Calculated properties

compound; symmetry; method; V/N [Å3/atom]; lab value
KPa(PO4)2; P-3, no. 147; DFT-r2SCAN; 16; -
Ca2MgNiGa6; P-3m1, no. 164; DFT-r2SCAN; 20; -
PbTa3S6; P63/mcm, no. 193; DFT-r2SCAN; 22; -
Ba2GePo2S2; P21/m; r2SCAN+rVV10; 33; -
TiPd6Ag; P4/mmm, no. 123; DFT-r2SCAN; 15; -
PbLaFe2O6; Imm2, no. 44; r2SCAN+U; 12; -
CsSb4Cl13; I-4; r2SCAN+rVV10; 30; -
Ba2Pd6GeSb; C2/m, no. 12; DFT-r2SCAN; 23; -
MnPd9Pt2; P4/mmm, no. 123; DFT-r2SCAN; 15; -
Ta3Nb2Pt; P4/mmm, no. 123; DFT-r2SCAN; 18; -
C16H20FeLiN; P-1, no. 2; r2SCAN+rVV10; 8; -
Cu2C2N3H2Cl2; Imma; DFT-r2SCAN; 13; volume = 13.24 Å³/atom (293 K, diffraction)